TlBiSe2 (R-3m): theory against experiment

Lattice thermal conductivity at 300 K: measured: 1.1 W/(m K) (thermal conductivity, 300 K, less the electrons' part) | calculated: r²SCAN+rVV10 1.1 W/(m K); Boltzmann equation in r²SCAN+rVV10 1.09 W/(m K)
Melting point: measured: 720 °C, or 993 K; 995 K (Tl2Se-Bi2Se3 phase diagram) | calculated: r2SCAN 1007 K
Lattice constant a: measured: 4.25 Å (X-ray diffraction); 4.24 Å (rhombohedral) | calculated: PBEsol 4.24 Å; PBE 4.317 Å; r2SCAN 4.277 Å
Bulk modulus: measured: 35.1 GPa (powder, equation of state under pressure) | calculated: PBEsol 42.46 GPa; PET-OMAD-S (machine-learned potential) 39.38 GPa; r²SCAN+rVV10 43 GPa; r2SCAN 40 GPa
Lattice constant c: measured: 22.3 Å (x-ray diffraction); 22.33 Å (rhombohedral) | calculated: PBEsol 22.18 Å; PBE 22.91 Å; r2SCAN 22.83 Å